## Fe1 N2 Sr1 [Cmce, no. 64], +2.25% isotropic strain within the (100) plane
PET-MAD-S 1.6 (machine-learned potential) results
volume per atom: 14.1 Å^3/atom

## Ag1 In1 Te2 [Pmn21, no. 31]
DFT (PBEsol) results
volume per atom: 33.2 Å^3/atom
lab value: Ag1 In1 Te2 (I-42d): volume 33.02 Å³/atom (diffraction)

## Mg2 S4 Ti1 [P-3m1, no. 164]
r2SCAN meta-GGA results
volume per atom: 20.9 Å^3/atom

## C2 Ca1 O6 Sn1 [R-3, no. 148]
r2SCAN meta-GGA results
volume per atom: 13.2 Å^3/atom

## Co3 Fe3 Mn1 [Fmm2, no. 42]
DFT (PBEsol) results
volume per atom: 10.9 Å^3/atom

## wurtz-stannite Cu2ZnGeSe4
DFT (PBEsol) results
volume per atom: 21.5 Å^3/atom
lab value: Cu2ZnGeSe4 (I-42m): volume 21.73 Å³/atom (diffraction)

## L10 NiFe
r2SCAN meta-GGA results
volume per atom: 11.2 Å^3/atom
lab value: volume 11.49 Å³/atom (diffraction)

## B1 Co1 [I41/amd, no. 141]
HSE06 hybrid DFT results
volume per atom: 7.5 Å^3/atom
lab value: B1 Co1 (Pnma): volume 7.86 Å³/atom (diffraction)